DFT results

r2SCAN predicts that the neutral V_N defect in Be10C4MgN2 [P-4m2] (N-rich chemical potentials) has an energy of formation of 5.8 eV. r2SCAN predicts that Co2Ni [P-3m1] has a cell volume per atom of 11 Å³ per atom. HSE06 predicts that Ag6BiCs12Ta5Te24 [F222] has a calculated SOC-corrected band gap of 0.74 eV. r2SCAN predicts that Ni9WZn2 [I4/mmm] has a cell volume per atom of 11 Å³ per atom. Experimentally, Mg4O9Ta2 (P-3c1) has a volume of 10.82 Å³/atom (diffraction). r2SCANh predicts that corundum-type Mg4O9Ta2 has a cell volume per atom of 11 Å³ per atom. r2SCAN gives a Cu4STe5(100) slab [Pmmn] a work function of 5.1 eV. r2SCAN predicts that KLi5Nb6O12 [R-3m] has a heat of formation of -2.5 eV atom⁻¹. r2SCAN+rVV10 gives BaGeNa2Te4 [I-42m] a calculated band-gap energy of 0.8 eV. r2SCAN+rVV10 predicts that Ac2SeTe [P4/mmm] has a surface energy γ of the lowest-energy face in its most stable termination of 0.77 J m⁻². r2SCAN gives As2GeK2 [Ibam] a volumetric mass density of 3.23 g/cm³, a signed distance to the hull of all other phases (positive above) of -30 meV atom⁻¹ and a cohesive energy Ec of 2.78 eV atom⁻¹. r2SCAN+rVV10 gives Cl4SeW [I4] a net magnetization of 0.0 μB per atom. r2SCAN gives Ni3SbSn2 [P6/mmm] a heat of formation of -0.1 eV atom⁻¹. r2SCAN gives Ag2Co2O7 [Fd-3m] a heat of formation of -0.6 eV atom⁻¹. the study of doping limits (r2SCAN, against HSE06's band edges) predicts that AlAs8Ga2In5 [I-4m2] has a p-type doping limit relative to the valence band maximum of -0.46 eV and an n-type pinning energy below the CBM of -0.91 eV. r2SCAN gives Mg11Se16VZn4 [I4/mmm] a cell volume per atom of 20 Å³ per atom. r2SCAN+rVV10 gives Na4S20W5 [P1] a cell volume per atom of 22 Å³ per atom. G0W0@r2SCAN, with the vacuum from r2SCAN gives a La5NO2S4(001) slab [C2/m] a G0W0 electron affinity of 3.54 eV and an ionisation energy of the most stable surface (G₀W₀) of 5.93 eV. r2SCAN gives a Ge5Y3(010) slab [Fdd2] a work function of 4.0 eV. r2SCAN gives CoPO4 [Cmcm] (no spin) a cell volume per atom of 9 Å³ per atom. r2SCAN predicts that a B2CaCu2NaPt6(0001) slab [P6/mmm] has a surface formation energy of 1.4 J m⁻². HSE06 gives KBaMgMn2As3 [P4/nmm] a calculated smallest direct gap of 1.37 eV. r2SCAN predicts that CReTa [P4/nmm] has a heat of formation of -0.5 eV atom⁻¹. r2SCAN predicts that In2Mg2O9Sn2 [P-3c1] has a net magnetization of 0.0 μB per atom. r2SCAN predicts that Lu15NiO40ScTi7 [P1] has a cell volume per atom of 14 Å³ per atom.